DFT results

Ge1 Rb3 Te3(001) (space group C2/c); r2SCAN+rVV10; surface energy per unit area 0.40 J/m²
Cs1 Nb6 S8 (space group P-3); DFT (r2SCAN); crystal density 5.54 g cm⁻³; decomposition energy ΔE_d (compound minus competing phases) -58 meV atom⁻¹; cohesive energy of the solid 5.53 eV per atom; electronic density of states at the Fermi level N(E_F) 0.14 per eV per atom
Hf15 O32 Re1(100) (space group P1); DFT (r2SCAN) (remark: perhaps lowered by a distortion); surface energy per unit area 1.93 J/m²
Ba2 O6 Te1 Zn1 (space group Fm-3m); hybrid DFT (HSE06); atomic volume 13.5 Å^3/atom
Ag16 Ge8 Mg7 O32 Sn1 (space group I-4); DFT (r2SCAN); crystal density 5.78 g cm⁻³; decomposition energy ΔE_d (compound minus competing phases) 88 meV atom⁻¹; cohesive energy of the solid 4.26 eV per atom
Ni1 Sn3 Sr1 (space group I4mm); DFT-PBEsol; atomic volume 24.0 Å^3/atom [lab value: volume = 24.44 Å³/atom (diffraction)]
Ge3 Ti2(101) (space group Cmce); DFT (r2SCAN); surface energy per unit area 1.25 J/m²
Sc3Ni (space group Pnma); RPBE; DFT (RPBE) adsorption energy for H* -1.03 eV
Ca35 N12 Pt1 Te18 (space group P1); r2SCAN+rVV10; B_0 51 GPa
Ge2 Hf1 Zr2 (space group P4/mbm); r2SCAN+rVV10; heat of formation -0.89 eV per atom
lautite (CuAsS) (space group Pnma); DFT-PBEsol; magnetic moment per atom 0.00 μ_B/atom
B-type scandium(III) oxide (space group C2/m), tin substituting for scandium; r2SCAN, against HSE06's band edges; donor ionisation energy (E_C − E_D) 1.43 eV; acceptor ionization energy ΔE_A from the valence band edge 3.80 eV; deepest defect level measured from the nearest band edge 1.43 eV
Ag(C5H5N)(SCN) (space group P212121); r2SCAN+D4; heat of formation 0.06 eV per atom
Sr3Fe2TeO9 (space group P-3m1); DFT (r2SCAN); magnetic moment per atom 0.00 μ_B/atom
C1 N2 Y6 (space group C2/m); r2SCAN+rVV10; atomic volume 21.6 Å^3/atom
Zr7In3N2 (space group Cmmm), (010) surface; DFT (r2SCAN); E_vac − E_F 3.91 eV
Y2HgTe (space group Cmcm); r2SCAN+rVV10; crystal density 7.63 g cm⁻³; decomposition energy ΔE_d (compound minus competing phases) -3 meV atom⁻¹; cohesive energy of the solid 4.09 eV per atom; electronic density of states at the Fermi level N(E_F) 0.57 per eV per atom
Ca1 Se2 Sn1 (space group P4/mmm); DFT (r2SCAN); crystal density 4.91 g cm⁻³; decomposition energy ΔE_d (compound minus competing phases) 25 meV atom⁻¹; cohesive energy of the solid 3.96 eV per atom; electronic density of states at the Fermi level N(E_F) 0.00 per eV per atom
tetragonal YC2 (space group I4/mmm); DFT (r2SCAN); elongation of the equilibrium morphology 1.5; Wulff shape flatness 1; percentage of total facet area from the dominant form in the equilibrium morphology 75 %; Wulff-shape surface energy Σγ_hkl A_hkl/ΣA_hkl 0.866 J/m²; formation energy of a 5 nm nanoparticle -0.246 eV per atom; sphericity of the Wulff shape 0.79
Ni4 Si1 Sm1 (space group Cmmm); DFT (r2SCAN); crystal density 8.42 g cm⁻³; decomposition energy ΔE_d (compound minus competing phases) -53 meV atom⁻¹; electronic density of states at the Fermi level N(E_F) 0.62 per eV per atom
ZnAlON (space group Pmc21); HSE06+D3; heat of formation -1.62 eV per atom
pyrite-type GeN2 (space group Pa-3), (100) surface; r2SCAN+rVV10; electron affinity χ from a semilocal functional 2.66 eV; ionisation energy I at the semilocal level 5.68 eV
Ag1 Er1 Te2(001) (space group P-421m); DFT (r2SCAN); surface energy per unit area 0.37 J/m²
B2 Ni13 Y3 (space group P6/mmm); DFT (r2SCAN); atomic volume 12.5 Å^3/atom